Calculated properties

[DFT (r2SCAN)] Li5AgO2S (P4/mmm, no. 123), +1.5% uniaxial strain along [100], other dimensions held: computed minimum direct band gap = 2.872 eV
[HSE06@PBE] HfWO5 (I4mm, no. 107), at 3 GPa: computed minimum direct band gap = 3.340 eV
[LDA (VWN)] WSeTe (P-6m2, no. 187), +0.5% biaxial strain in the (0001) plane: computed minimum direct band gap = 0.589 eV
[GLLB-SC] SnGeS2 (Pmn2_1, no. 31), +5.4% shear strain between [001] and [100] (remark: doubtful: the k-points may have missed a band edge, or a crossing of bands): me* = 0.28 mₑ
[DFT (PBEsol)] Ge3Si3N8 (P-6, no. 174), +0.8% biaxial strain in the (0001) plane: strain energy Es = 2.031 meV/atom, half-trace of the in-plane stress tensor (compression negative) = 3.723 GPa
[vdW-DF-cx] Cu3Au-type Ni3Pt: density of states N(E) averaged over approximately EF ± 0.2 eV = 1.643 states/eV per atom, average Fermi velocity = 2.552 10⁵ m/s, near-EF spin polarization = -60.72 %, largest atomic spin magnetic moment = 0.655 μB
[HSE06@PBE] Si2GeO6 (C222, no. 21), +1.5% biaxial strain in the (001) plane: computed energy gap = 6.51 eV
[PBEsol0] MgSiN2 (R3m): computed minimum direct band gap = 3.418 eV; vs lab value: MgSiN2 (Pna21): smallest direct gap = 6.35 eV (film, optical transmittance)